Simulation summary

Task: estimate the r²SCAN+D3(BJ) result for cuprous cyanide (CuCN) (P6mm, #183).
Answer: ΔHf 0.34 eV per atom
As measured, CuCN (phase not stated) has a formation enthalpy of 96.2 kJ/mol (298 K).

Q: What does HSE06+D3(BJ) give for BiP₃O₄F₄ (P1, #1)?
A: The bulk modulus B0 is 19 GPa.

Q: What does PET-OMat-S (machine-learned potential) give for zincblende boron monoarsenide (+1.6% strain along [110], no Poisson relaxation) (remark: without LO-TO splitting)?
A: The maximum zone-center phonon frequency (no LO-TO splitting) is 683 1/cm.
When unstrained BAs (zinc blende, F-43m) is measured, the highest zone-centre phonon is 697.7 cm⁻¹ (single crystal, Raman spectroscopy).

Task: estimate the optB88-vdW result for MgLaSn2 (P4/mmm).
Answer: V/N 27.7 Å³/atom

Task: estimate the vdW-DF3-opt1 result for Li2MgHgF6 (R3).
Answer: calculated band gap 2.84 eV

Q: What does HSE06 hybrid DFT give for In₃GaN₃Sb (Pm, #6)?
A: The calculated band gap is 0.00 eV.

Q: What does DFT (PBEsol) give for PdSeO4 (C2/c) (remark: without LO-TO splitting)?
A: The maximum zone-center phonon frequency (no LO-TO splitting) is 803 1/cm.

Task: estimate the MACE-MPA-0 (machine-learned potential) result for Cd₄Bi₂O (I4/mmm, #139).
Answer: stiffness matrix element C11 78.27 GPa, stiffness matrix element C12 51.01 GPa, stiffness matrix element C13 54.43 GPa, stiffness matrix element C33 105.0 GPa and stiffness matrix element C44 0.06 GPa

Q: What does PBEsol+DMFT give for MoGa (Cmcm, #63)?
A: The largest screened d-shell local moment in the paramagnetic phase is 0.169 Bohr magnetons, the largest instantaneous d-shell moment m_inst is 1.788 Bohr magnetons and the quasiparticle mass renormalization is 1.171.

Task: estimate the DFT (PBEsol) result for NaLi₂AlF₆ (R3̄, #148).
Answer: ΔHf -3.18 eV per atom

Q: What does r²SCAN+SOC give for ordered Mo₀.₅W₀.₅Si₂ (Cmmm, #65) (in the MoWGe₄ lattice)?
A: The DOS within ~0.2 eV of EF is 0.084 states/eV per atom.

Q: What does r²SCAN+rVV10 give for NiCu₇ (Fm3̄m, #225)?
A: The ΔHf is 0.01 eV per atom.